DFT results

zinc-blende ZnO, +0.75% biaxial strain in the (001) plane by GGA-PBEsol => calculated band gap 0.54 eV [expt.: unstrained ZnO (zinc blende, F-43m): band gap = 3.27 eV]
fluorite-type AuIn₂, +1% uniaxial strain along [001] by GGA-PBE => volume 24.8 Å³ per atom [expt.: unstrained AuIn2 (Fm-3m): volume = 22.91 Å³/atom (diffraction)]